{"formula": "LiFeP", "sg": "P4/nmm", "case": "(100) surface, 7.3 Å film", "xc": "GGA-PBEsol", "remark": "doubtful", "work function [eV]": 4.30}
{"formula": "Pt3Ga7", "sg": "Im-3m, cubic", "case": "substitutional Ge on the Ga site (Ge_{Ga}) (4-fold site), 1 out of 28", "xc": "r2SCAN+SOC", "density of states within about 0.4 eV of the Fermi level [states/eV per atom]": 0.226}
{"formula": "CsGeI3", "sg": "P4/mbm, tetragonal", "xc": "PET-MAD-S 1.6 (machine-learned potential)", "remark": "doubtful", "volume [Å³/atom]": 41.9, "lab value": "CsGeI3 (R3m): volume = 42.79 Å³/atom (293 K, diffraction)"}
{"formula": "Bi3SbTe6", "sg": "Cm, monoclinic", "case": "sheet, 2L", "xc": "r2SCAN+D3(BJ)", "remark": "doubtful", "electron affinity [eV]": 4.32}
{"formula": "HfTa2C3", "sg": "P-3m1", "case": "(10-10) surface, 8.3 Å film", "xc": "GGA-PBEsol", "density of states within about 0.2 eV of the Fermi level [states/eV per atom]": 0.359}
{"formula": "InAlO3", "sg": "R3c, rhombohedral", "case": "substitutional Si on the Al site (Si_{Al}), 1 out of 8", "xc": "GGA-PBE", "lattice constant a [Å]": 5.207, "lattice constant c [Å]": 13.44, "mean distance from the doped site to its 6 nearest neighbours [Å]": 1.849, "change in volume per atom [%]": -0.192}
{"formula": "normal spinel Zn2SnO4", "sg": "Fd-3m, cubic", "xc": "rigid-ion Morse (force field)", "shear modulus (Hill average) [GPa]": 50.33, "Young's modulus (Hill average) [GPa]": 136.5, "elastic constant C11 [GPa]": 179.9, "elastic constant C12 [GPa]": 147.9, "elastic constant C44 [GPa]": 103.0, "Poisson's ratio (Hill average)": 0.356}
{"formula": "K2SnO3", "sg": "Pnma, orthorhombic", "xc": "LDA", "volume [Å³/atom]": 16.5, "lab value": "volume = 17.66 Å³/atom (diffraction)"}
{"formula": "Bi2TiMoO8", "sg": "C2, monoclinic", "case": "neutral antisite Ti on the Bi sublattice (Ti_{Bi}) (site 2 of 2), cell size N_atoms = 24", "xc": "mBJ", "net spin moment of the cell [μB]": 1, "largest spin moment on one atom [μB]": 0.740}
{"formula": "MoB4 (110)", "sg": "Immm, orthorhombic", "case": "t_film = 10.2 Å", "xc": "GGA-PBE", "work function [eV]": 5.04}
{"formula": "MgZnSiO4", "sg": "Imma, orthorhombic", "case": "neutral Zn-site vacancy (V_{Zn}), cell size N_atoms = 28", "xc": "GGA-PBEsol", "mean outward shift of the defect site's first shell of neighbours [Å]": 0.079, "largest shift of a host atom [Å]": 0.150}
{"formula": "FePtNi2", "sg": "Pmmm, orthorhombic", "xc": "EAM (force field)", "shear modulus (Hill average) [GPa]": 56.68, "Young's modulus (Hill average) [GPa]": 154.5, "Poisson's ratio (Hill average)": 0.363, "longitudinal speed of sound in a polycrystal [km/s]": 4.457, "transverse speed of sound in a polycrystal [km/s]": 2.068, "elastic Debye temperature [K]": 306.9}
{"formula": "Nb", "sg": "Im-3m", "case": "Zr substituting for Nb, 1 in 32", "xc": "GGA-PBE", "lattice constant a [Å]": 3.316, "mean distance from the doped site to its 8 nearest neighbours [Å]": 2.928, "change in volume per atom [%]": 0.719}
{"formula": "LaB6", "sg": "Pm-3m", "xc": "GGA-PBE", "density of states within about 0.2 eV of the Fermi level [states/eV per atom]": 0.128}
{"formula": "Mn2AgAl", "sg": "P4/mmm", "xc": "LDA", "remark": "not the ground state", "elastic constant C13 [GPa]": 112.9, "elastic constant C33 [GPa]": 190.1, "elastic constant C44 [GPa]": 107.0, "largest spin moment on one atom [μB]": 2.504}
{"formula": "MoSiC2 (11-20)", "sg": "P3m1, trigonal", "case": "t_film = 6.2 Å", "xc": "r²SCAN", "density of states within about 0.2 eV of the Fermi level [states/eV per atom]": 0.292}
{"formula": "TiGeO4", "sg": "Cmmm, orthorhombic", "xc": "GGA-PBEsol", "lattice constant a [Å]": 6.403, "lattice constant b [Å]": 6.429, "lattice constant c [Å]": 2.894, "density [g/cm³]": 5.143, "mean distance to the nearest neighbour [Å]": 1.912, "shortest distance between two atoms [Å]": 1.898}
{"formula": "TaNb3O8", "sg": "Cmmm, orthorhombic", "case": "neutral Nb-site vacancy (V_{Nb}) (site 1 of 2), cell size N_atoms = 24", "xc": "GGA-PBE", "density of states within about 0.4 eV of the Fermi level [states/eV per atom]": 0.208}
{"formula": "MnP-type PtSi", "xc": "GGA-PBE", "volume [Å³/atom]": 15.4, "lab value": "volume = 14.79 Å³/atom (diffraction)"}
{"formula": "WS2", "sg": "P63/mmc", "case": "sheet, 3 layers", "xc": "LDA", "ionization potential [eV]": 5.37, "lab value": "WS2 (R3m): ionisation energy = 5.74 eV (film, 1 layer)"}
{"formula": "HfZr3O8", "sg": "C2/m", "xc": "SevenNet-l3i5 (machine-learned potential)", "formation energy [eV/atom]": -3.35}
{"formula": "MgZnTe2 (11-20)", "sg": "P3m1, trigonal", "case": "t_film = 11.2 Å", "xc": "r2SCAN+rVV10", "ionization potential [eV]": 5.80}
{"formula": "GaAlAsSb", "sg": "R3m, rhombohedral", "case": "neutral antisite As on the Ga sublattice (As_{Ga}), (0001) biaxial strain ε = +0.8% (indexed on the ordered crystal's axes), 28 atoms per cell, elemental reference states", "xc": "GGA-PBE", "remark": "doubtful", "formation energy [eV]": 1.29}
{"formula": "BN", "sg": "P-6m2, hexagonal", "case": "sheet, 4L", "xc": "HSE06@PBE", "calculated band gap [eV]": 5.64, "lab value": "BN (P-6m2): optical gap = 5.83 eV (film, 1 layer, UV-vis absorption)"}